Calculated properties

HfVSi2O7 in C2, monoclinic, at 4.5 GPa
functional: PBEsol+SOC
net spin moment: 0.27 μB per atom

tetragonal Fe2B, at 8 GPa
functional: HSE06
net spin moment: 1.68 μB per atom
lab value: Fe2B (I4/mcm) at ambient pressure: saturation moment per atom = 1.27 μB (extrapolated to 0 K)

Ca2ZrFeO6 in Fm-3m, cubic
functional: r2SCAN+SOC
remark: doubtful: the run may have ended in a false, metastable or unconverged electronic or spin state
net spin moment: 0.20 μB per atom

NbFeCoSi in F-43m, cubic
functional: HSE06
net spin moment: 0.50 μB per atom

Nb5Fe in P4/mmm, tetragonal
functional: PBEsol+SOC
remark: doubtful
net spin moment: 0.07 μB per atom

MnIrGa in I4mm, tetragonal, on the lattice of MnCoGa
functional: GGA-PBEsol
net spin moment: 0.84 μB per atom

Ni3Zn3Si in R-3m, rhombohedral, on the lattice of Ni3Zn3Ga
functional: r²SCAN
net spin moment: 0.00 μB per atom

MoAg8 in I4/mmm, tetragonal
functional: PBEsol+SOC
net spin moment: 0.38 μB per atom

MnFeAl2 in P4/mmm, tetragonal, -1% biaxial strain in the (100) plane
functional: r2SCAN-L
net spin moment: 0.63 μB per atom
lab value: unstrained MnFeAl2 (alloy, Pm-3m): saturation moment per atom = 0.4725 μB (5 K, vibrating sample magnetometry)

Li3GdAs2 in P-3m1, trigonal
functional: PBEsol+U
net spin moment: 1.17 μB per atom

Cr3WSb8 in P422, tetragonal
functional: LDA
net spin moment: 0.62 μB per atom

CdRhF6 in R-3, rhombohedral
functional: HISS
net spin moment: 0.12 μB per atom

NiCo5 in P2/m, monoclinic, on the lattice of NiCu5
functional: BEEF-vdW
net spin moment: 1.51 μB per atom

Fe2PtPd in P4/mmm, tetragonal, +2.4% biaxial strain in the (001) plane
functional: HISS
remark: doubtful: it relaxed to a cell whose proportions differ from the given one's by over 8%
net spin moment: 1.89 μB per atom

ilmenite-type MnNiO3 in R-3, rhombohedral, -3% biaxial strain in the (0001) plane, other dimensions held
functional: r2SCAN+rVV10
net spin moment: 0.20 μB per atom
lab value: unstrained MnNiO3 (R-3): saturation moment per atom = 0.088 μB (298 K, room temperature, not ground state)

K2MnCl5Br in I4mm, tetragonal
functional: HSE06
net spin moment: 0.33 μB per atom